First-principles data

We ran hybrid DFT (HSE06) on GeSc2Se2Te2 (space group Imm2) and found that its calculated energy gap is 1.1 eV.
We ran DFT (PBEsol) on the (11-20) surface of ScZn2Te3H (space group P-6m2) (3.9 Å film) and found that its electron affinity χ is 4.9 eV.
We ran MACE-MPA-0 (machine-learned potential) on HfSnSi2O8 (space group Immm) and found that its formation energy from the elements is -2.6 eV per atom.
We ran HSE06@PBE on the (11-20) surface of PbSiC2 (space group R3m) (6.8 Å film) (remark: doubtful: the step to a band edge, which was taken from another method's bands, may not hold here) and found that its E_vac − E_VBM is 4.0 eV.
When a neutral silicon monovacancy (VSi) (site 2 of 2) in HfZrSi2O8 (space group I-4m2) (cell size N_atoms = 36) is calculated with PBE+rVV10L, the total magnetic moment per cell is 3.999 μ_B and the highest spin magnetic moment among all atomic sites is 0.706 μ_B.
When a (001) thin film of hafnium disilicide (roughly 9 angstroms thick) is calculated with DFT (r2SCAN), the D(E) averaged from about 0.2 eV below to about 0.2 eV above EF is 0.325 states/eV per atom.
When zinc blende ZnO is calculated with DFT (LDA), the cell volume per atom is 12 Å^3/atom. When ZnO (P63mc) is measured, the volume is 11.90 Å³/atom (298 K, diffraction).
When the β-silicon nitride (0001) surface (space group P6_3/m) (4.4 Å thin film) is calculated with DFT (PBEsol), the electron affinity χ is 4.6 eV. Experiment gives Si3N4 (amorphous) an electron affinity of 2.1 eV.
When cubic CsHgCl3 is calculated with RPBE, the cell volume per atom is 32 Å^3/atom. In experiments on it, the volume is 32.20 Å³/atom (diffraction).
We ran DFT (PBEsol) on the neutral hydrogen interstitial (H_i) in zinc blende gallium nitride (space group F-43m) (supercell of 32 atoms, under nitrogen-rich conditions) (remark: doubtful) and found that its formation enthalpy is 2.7 eV.
When an atomically thin sheet of CdI2-type magnesium iodide (space group P-3m1) (3 layers thick) is calculated with r2SCAN+D3(BJ), the average electron effective mass is 0.40 m₀.
We ran DFT (PBEsol) on neutral silicon on the carbon site (SiC) in 3C-silicon carbide (supercell of 54 atoms, under silicon-rich conditions) and found that its formation enthalpy is 3.8 eV.
When the GaAlAsSb (11-20) surface (space group R3m) (4.2 Å thin film) is calculated with DFT (PBE), the E_vac − E_VBM is 5.2 eV.
When zinc cadmium oxide (ZnCdO2) (space group P4/mmm) is calculated with PBEsol+D4 (remark: doubtful), the D(E) averaged from about 0.2 eV below to about 0.2 eV above EF is 0.041 states/eV per atom.
When chlorine on the sulfur site (ClS) in a sheet of TaSSe (1 out of 12) is calculated with DFT (PBEsol), the substitution energy is -0.4 eV.
We ran PW91 on magnesium cadmium telluride (MgCdTe2) (space group R3m) and found that its calculated largest gap near EF is 1.495 eV and its calculated occupied-unoccupied gap is 1.495 eV.
When a (10-10) thin film of ruthenium (roughly 7 angstroms thick) is calculated with DFT (PBE), the D(E) averaged from about 0.2 eV below to about 0.2 eV above EF is 1.478 states/eV per atom.
We ran PBE+D3(BJ) on an atomically thin sheet of gold gallium sulfide (AuGaS2) (space group R3m) (2 layers thick) (remark: doubtful) and found that its work function φ is 4.3 eV.
We ran DFT (r2SCAN) on the cementite-type Pd3P (010) surface (11.1 Å thin film) and found that its D(E) averaged from about 0.2 eV below to about 0.2 eV above EF is 0.313 states/eV per atom.
We ran DFT (PBEsol) on RuIr (space group P-6m2) and found that its D(E) averaged from about 0.2 eV below to about 0.2 eV above EF is 0.911 states/eV per atom and its mean Fermi velocity ⟨vF⟩ is 5.316 10⁵ m/s.
We ran DFT (LDA) on a sheet of W2HfMoS4Se4 (space group Pm) (2 layers) (remark: doubtful) and found that its work function φ is 5.9 eV.
We ran DFT (r2SCAN) on Na2LiN3C3O3 (space group Cm) (remark: doubtful: it includes the strain energy of another functional's geometry) and found that its formation energy from the elements is -1.1 eV per atom.
We ran DFT (LDA) on TiSi (space group Cmmm) and found that its D(E) averaged from about 0.4 eV below to about 0.4 eV above EF is 0.598 states/eV per atom.
We ran PBE+D3(BJ) on tungsten molybdenum selenide (WMoSe4) (space group P-6m2) and found that its elastic tensor component C44 is 23.39 GPa and its ν_VRH is 0.195.
When the (010) surface of PtPdSi (space group C2/m) (7.9 Å film) is calculated with DFT (r2SCAN), the work function φ is 5.0 eV.
We ran revPBE on the (010) face of indium gallium aluminum phosphide (InGaAlP3) (space group Cm) (8.0 Å thin film) and found that its electron affinity χ is 3.9 eV.
We ran DFT (r2SCAN) on tin platinum telluride (Sn3PtTe8) (space group P-3m1) and found that its D(E) averaged from about 0.4 eV below to about 0.4 eV above EF is 0.470 states/eV per atom.
We ran PBE+D3 on neutral interstitial silicon (Si_i) in zinc silicon nitride (space group P3m1) (36 atoms per supercell, pure elements as reference) (remark: doubtful: it includes the strain energy of another functional's geometry) and found that its formation enthalpy is 4.1 eV.
When an atomically thin sheet of TlGaSeTe is calculated with DFT (PBE), the D(E) averaged from about 0.4 eV below to about 0.4 eV above EF is 0.115 states/eV per atom.
We ran DFT (PBE) on the InAl2PAs2 (100) surface (space group Imm2) (6.1 Å thin film) and found that its E_vac − E_VBM is 5.3 eV.
We ran DFT (PBE) on gallium on the silicon site (GaSi) in MnP-type nickel monosilicide (1 out of 16) and found that its length of lattice vector a is 5.220 angstrom, its cell length b is 3.327 angstrom, its c-axis lattice parameter is 5.670 angstrom, its doped-site bond distance d_avg, averaged over the 8 nearest neighbours is 2.502 angstrom and its relative change in volume per atom is 0.764 %.
We ran rev-vdW-DF2 on the (110) surface of PdAu (space group Pm-3m) (13.7 Å film) and found that its D(E) averaged from about 0.2 eV below to about 0.2 eV above EF is 0.754 states/eV per atom.